Simulation summary

When Mg2Co3CuO8 (R3m) is calculated with r²SCAN, the largest spin moment on one atom is 0.569 μB.
When the (11$\bar{2}$0) surface of CsErS$_{2}$ (cesium erbium sulfide) (R$\bar{3}$m) (4.0 Å film) is calculated with PBEsol, the largest spin moment on one atom is 2.776 μB.
We ran r²SCAN on the (11-20) surface of Rb2NaMnH6 (P-3m1) (5.9 Å film) (remark: doubtful: two programs disagree under PBEsol) and found that its largest spin moment on one atom is 1.703 μB.
When HHoO (F$\bar{4}$3m) is calculated with PBEsol+U, the largest spin moment on one atom is 3.936 μB.
We ran PBEsol on the (010) double perovskite MnNiO$_{6}$Sc$_{2}$ surface (10.7 Å film) (remark: not the ground state) and found that its largest spin moment on one atom is 2.555 μB.
We ran WC on monoclinic double perovskite strontium cobalt tungstate and found that its largest spin moment on one atom is 2.549 μB. As measured, it has an ordered moment of 2.35 μB (powder, for Co, 4 K, neutron diffraction).
When the (110) surface of Sr$_{2}$Mn$_{2}$SnO$_{8}$ (strontium manganese tin oxide) (C2/m) (5.2 Å film) is calculated with HSE06 (remark: doubtful: the result may have an error that comes from the set-up or the analysis), the largest spin moment on one atom is 2.532 μB.
We ran r²SCAN on a neutral O interstitial defect in AgCl$_{6}$Fr$_{2}$Sb (Fm$\bar{3}$m) (30-atom cell) (remark: doubtful) and found that its largest spin moment on one atom is 1.661 μB.
When the (0001) surface of neptunium(III) chloride (NpCl$_{3}$) (P6$_{3}$/m) (10.5 Å film) is calculated with HSE06, the largest spin moment on one atom is 3.958 μB.
We ran r2SCAN+D3(BJ)-ATM on the (001) O$_{3}$SiV surface (C2/c) (5.0 Å film) (remark: not the ground state) and found that its largest spin moment on one atom is 2.007 μB.
We ran r²SCAN on Mg2Cr2Fe4B7C (C2/m) (far pair) and found that its largest spin moment on one atom is 1.690 μB.
We ran PBEsol on melilite-type Ba$_{2}$FeGe$_{2}$O$_{7}$ and found that its largest spin moment on one atom is 3.324 μB.
We ran r2SCAN+rVV10 on tetragonal spinel Cu$_{2}$GeO$_{4}$ and found that its largest spin moment on one atom is 0.689 μB. In the lab, it shows an ordered moment of 0.89 μB (for Cu, roughly, at 2 K, by neutron diffraction, on a powder).
We ran r2SCAN+D3(BJ)-ATM on K$_{2}$VBr$_{6}$ (potassium vanadium bromide) (C2/m) and found that its largest spin moment on one atom is 1.087 μB.
We ran PBEsol on a neutral missing Sn atom in PdSnSe$_{3}$ (palladium tin selenide) (C2/m) (30-atom cell) and found that its largest spin moment on one atom is 0.000 μB.
When the (110) surface of BaMnAs2O8 (C2/m) (8.9 Å film) is calculated with HSE06 (remark: not the ground state), the largest spin moment on one atom is 2.365 μB.
When a (100) film of Rb3NiO2 (about 9 Å thick, with K for the outermost Rb) is calculated with r²SCAN, the largest spin moment on one atom is 0.938 μB.
When Cl substituting for O in Cs$_{3}$F$_{3}$MoO$_{3}$ (R3) (1 in 9) is calculated with B3LYP (remark: doubtful: differences from other cells or methods may come from unequal k-meshes, smearings or other settings), the largest spin moment on one atom is 0.488 μB.
We ran r²SCAN on the (001) surface of NiTi$_{2}$O$_{5}$ (nickel titanium oxide) (Cmcm) (4.9 Å film) and found that its largest spin moment on one atom is 1.653 μB.
When the (001) surface of LaFeF6 (Fm-3m) (12.8 Å film) is calculated with HSE06, the largest spin moment on one atom is 4.285 μB.
When PrSF (P4/nmm) is calculated with MVS, the largest spin moment on one atom is 1.872 μB.
We ran PBEsol on BaV$_{2}$MoO$_{8}$ (barium vanadium molybdenum oxide) (C2/m) (remark: doubtful) and found that its largest spin moment on one atom is 1.057 μB.
When Mo substituting for P (site 2 of 2) in CaN$_{4}$P$_{2}$ (Cc) (1 in 8) is calculated with N12 (remark: doubtful: differences from other cells or methods may come from unequal k-meshes, smearings or other settings), the largest spin moment on one atom is 0.642 μB.
We ran LDA on an orthorhombic MnSbSe2Br(010) slab (Pnma, no. 62) (7.9 Å thick film) (remark: not the ground state) and found that its largest spin moment on one atom is 4.618 μB.